Calculated properties

Compound; Space group; Case; Functional; Remark; Result; expt.
AuMgSb; #216; -; PBEsol; -; "Poisson's ratio (Hill average) 0.343; longitudinal speed of sound in a polycrystal 3.722 km/s; transverse speed of sound in a polycrystal 1.822 km/s; elastic Debye temperature 216.2 K"; -
SrTiF6 (strontium hexafluorotitanate); #225; -; PBEsol; -; Poisson's ratio (Hill average) 0.335; -
AgZnZr6; #200; -; PBEsol; -; "Poisson's ratio (Hill average) 0.301; longitudinal speed of sound in a polycrystal 4.844 km/s; transverse speed of sound in a polycrystal 2.587 km/s; elastic Debye temperature 315.8 K"; -
TaHf3As; #221; -; HSE06; -; "Poisson's ratio (Hill average) 0.290; longitudinal speed of sound in a polycrystal 4.309 km/s; transverse speed of sound in a polycrystal 2.345 km/s; elastic Debye temperature 273.6 K"; -
Zn2Ni6C; #225; -; HSE06; -; "Poisson's ratio (Hill average) 0.308; longitudinal speed of sound in a polycrystal 5.942 km/s; transverse speed of sound in a polycrystal 3.128 km/s; elastic Debye temperature 474.9 K"; -
CsCl-type CsI; Pm-3m; at 1 GPa; PBEsol; -; "Poisson's ratio (Hill average) 0.257; longitudinal speed of sound in a polycrystal 2.509 km/s; transverse speed of sound in a polycrystal 1.435 km/s; elastic Debye temperature 135.8 K"; "CsI (CsCl structure, Pm-3m) at ambient pressure: Poisson's ratio 0.268 (polycrystal, 298 K, Voigt-Reuss-Hill average of single-crystal constants, from single-crystal elastic constants), longitudinal speed of sound 2.212 km/s (polycrystal, derived from elastic constants and density, VRH average); CsI (CsCl type, Pm-3m) at ambient pressure: transverse speed of sound 1.276 km/s (286 K, Hill average from single-crystal constants, ultrasonic pulse), Debye temperature 101 K (298 K, diffraction, X-ray Debye-Waller factors)"
NiRuTiW; #47; -; PBEsol; -; "Poisson's ratio (Hill average) 0.366; longitudinal speed of sound in a polycrystal 5.385 km/s; transverse speed of sound in a polycrystal 2.479 km/s; elastic Debye temperature 348.1 K"; -
Zn2SiS4; #227; -; PET-OMat-S (machine-learned potential); -; "Poisson's ratio (Hill average) 0.319; longitudinal speed of sound in a polycrystal 5.837 km/s; transverse speed of sound in a polycrystal 3.012 km/s; elastic Debye temperature 381.2 K"; -
Pd2InGa; P4/mmm; -; PBEsol; -; "Poisson's ratio (Hill average) 0.382; longitudinal speed of sound in a polycrystal 4.290 km/s; transverse speed of sound in a polycrystal 1.877 km/s; elastic Debye temperature 251.7 K"; -
Ti3TaC; Pm-3m; -; HSE06; -; "Poisson's ratio (Hill average) 0.309; longitudinal speed of sound in a polycrystal 6.157 km/s; transverse speed of sound in a polycrystal 3.236 km/s; elastic Debye temperature 438.1 K"; -
Zn4W2Ti5Sc; #139; -; PBEsol; -; "Poisson's ratio (Hill average) 0.306; longitudinal speed of sound in a polycrystal 5.069 km/s; transverse speed of sound in a polycrystal 2.678 km/s; elastic Debye temperature 355.8 K"; -
AuNi4Hf; #216; -; HSE06; -; "Poisson's ratio (Hill average) 0.297; longitudinal speed of sound in a polycrystal 5.006 km/s; transverse speed of sound in a polycrystal 2.690 km/s; elastic Debye temperature 381.8 K"; -
ordered Mg0.75Hg0.25Se; #215; -; PBEsol+D3(BJ); -; "Poisson's ratio (Hill average) 0.385; longitudinal speed of sound in a polycrystal 3.861 km/s; transverse speed of sound in a polycrystal 1.669 km/s; elastic Debye temperature 188.0 K"; -
Lu6AlGaN2; Fm-3m; -; PBEsol; -; "Poisson's ratio (Hill average) 0.198; longitudinal speed of sound in a polycrystal 4.567 km/s; transverse speed of sound in a polycrystal 2.802 km/s; elastic Debye temperature 345.1 K"; -
V6PtNi; Pm-3; -; PBEsol; -; "Poisson's ratio (Hill average) 0.298; longitudinal speed of sound in a polycrystal 6.409 km/s; transverse speed of sound in a polycrystal 3.439 km/s; elastic Debye temperature 487.8 K"; -
Na3AsSe4; I-43m; -; PBEsol; doubtful: two programs disagree under PBEsol; "Poisson's ratio (Hill average) 0.400; transverse speed of sound in a polycrystal 1.116 km/s; elastic Debye temperature 130.2 K"; -
AlSrF6; #225; -; PBEsol; -; Poisson's ratio (Hill average) 0.357; -
HfZr3N; Pm-3m; -; r2SCAN; -; "Poisson's ratio (Hill average) 0.269; longitudinal speed of sound in a polycrystal 5.472 km/s; transverse speed of sound in a polycrystal 3.079 km/s; elastic Debye temperature 383.2 K"; -
LiCsSeO4; #216; -; PBEsol; -; "Poisson's ratio (Hill average) 0.327; longitudinal speed of sound in a polycrystal 3.950 km/s; transverse speed of sound in a polycrystal 2.004 km/s; elastic Debye temperature 249.3 K"; -
sulvanite-type copper vanadium telluride; -; -; PBEsol; -; "Poisson's ratio (Hill average) 0.260; longitudinal speed of sound in a polycrystal 3.136 km/s; transverse speed of sound in a polycrystal 1.786 km/s; elastic Debye temperature 203.7 K"; -
FeLaRa2O6; #225; -; PBEsol; not the ground state; "Poisson's ratio (Hill average) 0.302; longitudinal speed of sound in a polycrystal 5.121 km/s; transverse speed of sound in a polycrystal 2.726 km/s; elastic Debye temperature 368.9 K"; -
W2ZnSe4; Fd-3m; -; PBEsol; -; "Poisson's ratio (Hill average) 0.425; longitudinal speed of sound in a polycrystal 3.796 km/s; transverse speed of sound in a polycrystal 1.368 km/s; elastic Debye temperature 169.3 K"; -
γ-copper(I) iodide; -; under an applied pressure of 0.5 GPa; LDA; -; "Poisson's ratio (Hill average) 0.360; longitudinal speed of sound in a polycrystal 3.636 km/s; transverse speed of sound in a polycrystal 1.702 km/s; elastic Debye temperature 194.8 K"; CuI (zincblende, F-43m) at ambient pressure: longitudinal speed of sound 2.797 km/s (single crystal, 300 K, Hill average of single-crystal constants, ultrasonic pulse), Debye temperature 181 K
PdCoAs; #216; -; HSE06; -; Poisson's ratio (Hill average) 0.345; -
V6PtAl; Pm-3; -; PBEsol; -; "Poisson's ratio (Hill average) 0.298; longitudinal speed of sound in a polycrystal 6.424 km/s; transverse speed of sound in a polycrystal 3.448 km/s; elastic Debye temperature 482.7 K"; -
PdNb3; #223; -; PET-OMAD-S (machine-learned potential); -; "Poisson's ratio (Hill average) 0.329; longitudinal speed of sound in a polycrystal 5.322 km/s; transverse speed of sound in a polycrystal 2.685 km/s; elastic Debye temperature 349.2 K"; -
Hf3SiC; #221; -; PBEsol; -; "Poisson's ratio (Hill average) 0.415; longitudinal speed of sound in a polycrystal 4.221 km/s; transverse speed of sound in a polycrystal 1.608 km/s; elastic Debye temperature 212.3 K"; -
MgLiRbS2; #119; -; PBEsol; doubtful; Poisson's ratio (Hill average) 0.263; -
cubic Laves phase Cr2Nb; -; -; r2SCAN; -; "Poisson's ratio (Hill average) 0.391; longitudinal speed of sound in a polycrystal 6.380 km/s; transverse speed of sound in a polycrystal 2.703 km/s; elastic Debye temperature 380.5 K"; Poisson's ratio 0.34 (experiment quoted from Chu et al. 1995), Debye temperature 453.9 K (from elastic constants, from measured elastic moduli)
CsK2Bi; Fm-3m; -; PBEsol; -; "Poisson's ratio (Hill average) 0.228; longitudinal speed of sound in a polycrystal 2.355 km/s; transverse speed of sound in a polycrystal 1.398 km/s; elastic Debye temperature 133.4 K"; -
AuCaF5; #2; -; PBEsol; doubtful: two programs disagree under PBEsol; Poisson's ratio (Hill average) 0.237; -
GaZrSc2; #47; -; PBEsol; -; "Poisson's ratio (Hill average) 0.317; longitudinal speed of sound in a polycrystal 4.822 km/s; transverse speed of sound in a polycrystal 2.496 km/s; elastic Debye temperature 305.4 K"; -